Ta5W (P-3m1), at 16 GPa; r2SCAN meta-GGA; density of states within about 0.2 eV of the Fermi energy: 1.014 states/eV per atom
CuNb7 (P4/mmm), on the lattice of Nb7Au; optB88-vdW (remark: doubtful: the average over energy may be far from the value at the Fermi level itself, and can even change the other way); density of states within about 0.2 eV of the Fermi energy: 1.097 states/eV per atom
ScZrGa (I4mm); DFT (PBEsol); density of states within about 0.2 eV of the Fermi energy: 0.722 states/eV per atom; mean carrier speed at the Fermi energy: 3.328 10⁵ m/s; G_Hill: 45.09 GPa; VRH-averaged elastic modulus E: 116.5 GPa; elastic tensor component C11: 149.4 GPa; elastic tensor component C12: 43.75 GPa
hexagonal hafnium diboride, +1% uniaxial strain along [1-100]; DFT (PBEsol); density of states within about 0.2 eV of the Fermi energy: 0.096 states/eV per atom; energy relative to the unstrained structure: 1.747 meV per atom; uniaxial stress σ (positive in tension): 5.691 GPa
iridium monoboride (IrB) (P6_3/mmc); rMS-RPBEl; density of states within about 0.2 eV of the Fermi energy: 0.141 states/eV per atom
dicobalt boride (Co2B) (C2/m); r2SCAN meta-GGA; density of states within about 0.2 eV of the Fermi energy: 0.675 states/eV per atom; spin polarization near the Fermi level: -55.86 %; max. atomic spin moment ms: 1.458 μ_B; vs measured: Co2B (tetragonal I4/mcm): ordered moment = 0.76 μB (for Co, magnetization)
AlCu2Zr (P6_3/mmc); DFT (PBEsol); density of states within about 0.2 eV of the Fermi energy: 0.375 states/eV per atom; G_Hill: 75.45 GPa; VRH-averaged elastic modulus E: 192.0 GPa; elastic tensor component C11: 244.4 GPa; elastic tensor component C12: 93.44 GPa; elastic tensor component C13: 85.77 GPa
NiRhAs (F-43m); vdW-DF3-opt1; density of states within about 0.2 eV of the Fermi energy: 0.631 states/eV per atom; mean carrier speed at the Fermi energy: 4.035 10⁵ m/s
Zn2Sr3Ba (P4mm), +1% uniaxial strain along [001]; v2-sregTM; density of states within about 0.2 eV of the Fermi energy: 0.880 states/eV per atom
Pd2Ca3 (Immm); HISS (remark: doubtful: it relaxed to a cell whose proportions differ from the given one's by over 8%); density of states within about 0.2 eV of the Fermi energy: 0.424 states/eV per atom
Cu2SrSi2 (I4/mmm); DFT-LDA; density of states within about 0.2 eV of the Fermi energy: 0.325 states/eV per atom
ZnCu2Sc3 (P4/mmm), -1% uniaxial strain along [110]; r2SCAN+D3(BJ)-ATM; density of states within about 0.2 eV of the Fermi energy: 0.622 states/eV per atom; energy relative to the unstrained structure: 0.626 meV per atom; uniaxial stress σ (positive in tension): -1.308 GPa
Pd3Ta (I4/mmm), on the lattice of TaNi3; N12; density of states within about 0.2 eV of the Fermi energy: 0.302 states/eV per atom; mean carrier speed at the Fermi energy: 6.082 10⁵ m/s
AlInBaGe2 (P3m1); DFT (PBEsol); density of states within about 0.2 eV of the Fermi energy: 0.137 states/eV per atom
Ca2Au (Cmce), -1% uniaxial strain along [100]; rMS-RPBEl; density of states within about 0.2 eV of the Fermi energy: 0.763 states/eV per atom
TaTiBa2O6 (P4/mmm), on the lattice of Ba2AlTaO6; HSE06 hybrid DFT; density of states within about 0.2 eV of the Fermi energy: 0.130 states/eV per atom
Ni2Ti (Fd-3m); DFT (PBEsol); density of states within about 0.2 eV of the Fermi energy: 1.325 states/eV per atom
NbSr2O4 (I4/mmm), at 5 GPa; HISS; density of states within about 0.2 eV of the Fermi energy: 0.253 states/eV per atom
GaCo2Ge (Fm-3m), +3% biaxial strain in the (001) plane; r2SCAN meta-GGA; density of states within about 0.2 eV of the Fermi energy: 0.332 states/eV per atom; mean carrier speed at the Fermi energy: 5.983 10⁵ m/s; spin polarization near the Fermi level: 16.25 %; max. atomic spin moment ms: 0.845 μ_B; energy relative to the unstrained structure: 17.09 meV per atom; average in-plane normal stress (+ tensile, − compressive): 7.588 GPa
GaAl2SrGe (Imm2); HISS; density of states within about 0.2 eV of the Fermi energy: 0.225 states/eV per atom
L12 Pd3Fe, at 10 GPa; DFT (PBEsol); density of states within about 0.2 eV of the Fermi energy: 0.934 states/eV per atom; mean carrier speed at the Fermi energy: 2.982 10⁵ m/s; spin polarization near the Fermi level: -49.21 %; max. atomic spin moment ms: 3.277 μ_B; vs measured: Pd3Fe (Cu3Au type, Pm-3m) at ambient pressure: ordered moment = 2.73 μB (for Fe, 300 K, neutron diffraction and magnetization)
SnCdCu2S2Te2 (Fmm2); TM; density of states within about 0.2 eV of the Fermi energy: 0.054 states/eV per atom
Mn2CaAs2 (P-3m1), +1% biaxial strain in the (0001) plane; MS2 (remark: not the ground state; doubtful: the run may have ended in a false, metastable or unconverged electronic or spin state); density of states within about 0.2 eV of the Fermi energy: 0.988 states/eV per atom; spin polarization near the Fermi level: -17.50 %; max. atomic spin moment ms: 2.046 μ_B
MgScPt2Ga2 (P-3m1); HSE06 hybrid DFT; density of states within about 0.2 eV of the Fermi energy: 0.369 states/eV per atom